{"formula": "AlIn3N3As", "sg": "Pm", "xc": "HSE06", "remark": "doubtful: it includes the strain energy of another functional's geometry", "formation energy from the elements [eV/atom]": -0.15}
{"formula": "wurtzite MgTe", "sg": "P6_3mc", "xc": "PET-OMat-S+D3(BJ) (machine-learned potential)", "atomic volume [A^3/atom]": 33.0, "measured": "volume = 33.00 Å³/atom (diffraction)"}
{"formula": "Ir2NiSn", "sg": "P4/mmm", "xc": "MACE-MPA-0 (machine-learned potential)", "lowest optical phonon frequency at Γ (imaginary shown as negative) [cm⁻¹]": 76.43}
{"formula": "tetragonal KNbO3", "xc": "PBEsol", "formation energy from the elements [eV/atom]": -2.64, "measured": "KNbO3 (orthorhombic perovskite, Amm2): formation enthalpy = -1336 kJ/mol (powder, 298 K, oxide melt solution calorimetry with thermochemical cycle)"}
{"formula": "CoMgO6Sn2", "sg": "R3", "xc": "PBEsol+DMFT", "largest persistent d-electron local moment in the paramagnet [μ_B]": 2.884, "largest instantaneous d-shell magnetic moment [μ_B]": 2.906}
{"formula": "Ge5Pb2Sn", "sg": "Pmm2", "xc": "PBEsol", "atomic volume [A^3/atom]": 28.4}
{"formula": "Au2IrSc4Zn", "sg": "R-3m", "xc": "r2SCAN", "atomic volume [A^3/atom]": 18.5}
{"formula": "CaGa2O6Si", "sg": "Cc", "xc": "PBEsol", "formation energy from the elements [eV/atom]": -2.51}